When Ba3Mo2O9 in R-3m is calculated with PET-OMat-S (machine-learned potential), the lowest optical phonon at the zone centre (negative if imaginary) is -131.4 cm⁻¹. We ran r2SCAN on CdMgSe2 in P3m1 and found that its volume is 27.6 Å³ per atom. When Cr2AuSe4 in Fd-3m (spins parallel) is calculated with MVS, the net magnetic moment is 0.76 μB per atom. When NbMoSeTe3 in P-6m2 is calculated with rev-vdW-DF2, the formation energy is -0.45 eV per atom. When C4N5Te3 in P-1 (at 4.5 GPa) is calculated with r2SCAN+D3(BJ), the lattice constant a is 4.006 Å, the lattice constant b is 8.852 Å, the lattice constant c is 9.857 Å, the density is 4.950 g/cm³, the mean distance to the nearest neighbour is 1.536 Å and the mean distance from the Te site to its 2 nearest neighbours is 2.022 Å. We ran r2SCAN on Ta2RuPt in Cmmm and found that its formation energy is -0.52 eV per atom. When Cu4P3S4 in P-1 is calculated with PBEsol, the calculated band gap is 0.90 eV. When MoZrTi2O8 in P422 (at 1.5 GPa) is calculated with r2SCAN, the largest spin moment on one atom is 1.657 μB. We ran r2SCAN on Pb3Bi4 in P-43m (at 2 GPa) and found that its density of states within about 0.2 eV of the Fermi level is 0.299 states/eV per atom. We ran LDA on Mg3Y3PtAuAl in P-6 (remark: doubtful: it includes the strain energy of another functional's geometry) and found that its formation energy is -0.67 eV per atom. When BaPd2As2 (I4/mmm) at ambient pressure is measured, the band gap is 0 eV (a metal, no gap). We ran OFR2 on ThCr2Si2-type BaPd2As2 (at 4.5 GPa) and found that its calculated band gap is 0.00 eV. We ran MACE-MPA-0 (machine-learned potential) on Cd2SiTe4 in I-42m and found that its bulk modulus is 20 GPa. We ran HSE06 on Cs2PdHgBr6 in I4/mmm and found that its onset of strong absorption (10 per μm) is 2.817 eV, its refractive index at 589 nm is 2.152, its refractive index at 193 nm is 2.029 and its extinction coefficient at 193 nm is 0.303. When SrCdCu2As2 in P-3m1 is calculated with r2SCAN, the density is 6.673 g/cm³, the mean distance to the nearest neighbour is 2.636 Å, the lattice constant a is 4.198 Å, the lattice constant c is 7.778 Å and the mean distance from the Cd site to its 12 nearest neighbours is 2.943 Å. We ran HSE06 on HgSnSeTe in P63mc and found that its mean electron effective mass is 0.16 electron masses. When S (Pnnm) is measured, the volume is 26.05 Å³/atom (diffraction). When cyclododecasulfur (S) is calculated with r2SCAN+D3(BJ), the volume is 25.5 Å³ per atom.